First-principles data

## Cs₂AgInCl₆ double perovskite (Fm3̄m)
PBE0 results
formation energy from the elements: -1.55 eV atom⁻¹

## PdTe2 (P-3m1)
PBE+D3 results
a-axis length: 4.050 Å
lattice constant c: 5.037 Å
experiment: a = 4.03, c = 5.12 Å (CdI2 type (C6))

## BN (F4̄3m)
rVV10 results
elastic modulus C33: 770 GPa
elastic modulus C44: 427 GPa
elastic modulus C66: 427 GPa
experiment: C44 = 480 GPa

## sodalite-type Ca₄Al₆WO₁₆ (I4̄3m)
BLYP results
volume: 15.9 A^3/atom
experiment: volume = 14.85 Å³/atom (diffraction)

## cubic BaTiO3 (Pm-3m)
BEEF-vdW results
orientation-averaged shear modulus G: 106 GPa
orientation-averaged Young's modulus: 259 GPa
isotropic Poisson ratio ν: 0.227
elastic modulus C11: 273 GPa
elastic modulus C12: 101 GPa
elastic modulus C13: 101 GPa
experiment: Young's modulus = 120 GPa (cubic, ceramic, above Tc), C11 = 214 GPa (cubic), C12 = 140 GPa (cubic); BaTiO3 (tetragonal, P4mm): shear modulus = 67 GPa (293 K, polycrystal average from single-crystal data), Poisson's ratio = 0.332 (polycrystal, 293 K)

## Tl₂Te₃ (Cc), on the r2SCAN+rVV10 structure
LC-ωPBE results
computed min. direct gap: 4.98 eV
experiment: Tl2Te3 (C2/c): band gap = 0.68 eV

## Th2Se5 (Pbcn)
vdW-DF2 results
a-axis length: 8.311 Å
cell length b: 11.037 Å
lattice constant c: 8.327 Å
experiment: a = 7.922, b = 10.716, c = 7.938 Å (diffraction, on the paper's own axes)

## zinc-blende InP (F-43m)
HSE06+D3 results
bulk modulus K: 76 GPa
experiment: bulk modulus = 72.7 GPa

## geikielite (MgTiO₃)
r2SCAN+D3 results
remark: the highest of several in any direction
νLO(Γ): 823 cm-1

## LaB₄ (P4/mbm)
AM05 results
volume: 10.9 A^3/atom
experiment: volume = 11.21 Å³/atom (diffraction)

## CeNiC2 (Amm2)
r2SCANh results
a-axis length: 3.905 Å
cell length b: 4.520 Å
lattice constant c: 6.085 Å
experiment: a = 3.875, b = 4.548, c = 6.16 Å (orthorhombic CeNiC2-type, 300 K, Amm2 setting, powder XRD, on the paper's own axes)

## chalcopyrite CdGeP₂, on the r2SCAN+D4 structure
r2SCAN meta-GGA results
remark: of the electrons alone, at long wavelengths
refractive index (RI): 3.28
birefringence Δn: 0.0209
experiment: refractive index = 3.15 (chalcopyrite, at 10600 nm), size of the birefringence = 0.0135 (at 2100 nm, optically positive, prism)

## Ba₂GdInTe₅ (Cmc2₁)
BLYP results
computed min. direct gap: 0.74 eV

## CoP₃ skutterudite
r2SCANh results
volume: 14.1 A^3/atom
experiment: volume = 14.33 Å³/atom (diffraction)

## cubic BAs, on the r2SCAN structure
HSE06 hybrid DFT results
computed min. direct gap: 4.11 eV
experiment: smallest direct gap = 4.12 eV (zinc blende, 300 K, spectroscopic ellipsometry)

## Rb₃Sb₂Br₉ (P3̄m1), on the r2SCAN+rVV10 structure
HISS results
computed min. direct gap: 2.54 eV
experiment: optical gap = 2.48 eV